tetragonal Pd1 Pt7 Si4 [I-42m] by r2SCAN (remark: without LO-TO splitting) => highest zone-center phonon frequency 432 cm⁻¹
BeO2 [Pa-3] by LDA (remark: without LO-TO splitting) => highest zone-center phonon frequency 964 cm⁻¹
rhombohedral Ba3 O9 Sc4 [R-3m] by r2SCAN (remark: without LO-TO splitting) => highest zone-center phonon frequency 728 cm⁻¹
monoclinic Cl4 Ga1 Se1 Ta1 [C2] by rVV10 (remark: without LO-TO splitting) => highest zone-center phonon frequency 346 cm⁻¹
tetragonal Nb1 W3 [P4/mmm] by r2SCAN (remark: without LO-TO splitting) => highest zone-center phonon frequency 263 cm⁻¹
monoclinic Hf1 S4 Zr1 [P2/m], uniaxial [010] strain of -3%, laterally clamped by HSE06+D3 (remark: without LO-TO splitting) => highest zone-center phonon frequency 366 cm⁻¹
trigonal Ge2 S3 Se3 Sn1 [P3m1] by r2SCAN+D3(BJ) (remark: without LO-TO splitting) => highest zone-center phonon frequency 371 cm⁻¹
monoclinic Cd2 O5 Zn3 [Cm], +2.4% [100] uniaxial strain by r2SCAN (remark: without LO-TO splitting) => highest zone-center phonon frequency 538 cm⁻¹
tetragonal Au1 Cu3 Li2 [P4/mmm] by optPBE-vdW (remark: without LO-TO splitting) => highest zone-center phonon frequency 414 cm⁻¹
LiI [P-3m1], -1% uniaxial strain along [1-100] by rev-vdW-DF2 (remark: without LO-TO splitting) => highest zone-center phonon frequency 300 cm⁻¹ [measured: LiI (Fm-3m): highest zone-centre phonon 144 cm⁻¹ (film, far-infrared transmission)]
Ni3In [Pm-3m], +2.4% uniaxial strain along [001] by HSE12 (remark: without LO-TO splitting) => highest zone-center phonon frequency 257 cm⁻¹
rock-salt ScS [Fm-3m], -2.25% uniaxial strain along [001] by r2SCAN (remark: without LO-TO splitting) => highest zone-center phonon frequency 364 cm⁻¹
tetragonal Al2 Mg1 Se4 [I422] by PBEsol (remark: without LO-TO splitting) => highest zone-center phonon frequency 412 cm⁻¹
La6Al2O [Fm-3m], +1.5% uniaxial strain along [110] by r2SCAN (remark: without LO-TO splitting) => highest zone-center phonon frequency 275 cm⁻¹
MgCu6In [P-6m2] by PET-OMAD-S (machine-learned potential) (remark: without LO-TO splitting) => highest zone-center phonon frequency 291 cm⁻¹
hexagonal Ge1 Pt1 Si1 [P-62m] by HSE06 (remark: without LO-TO splitting) => highest zone-center phonon frequency 339 cm⁻¹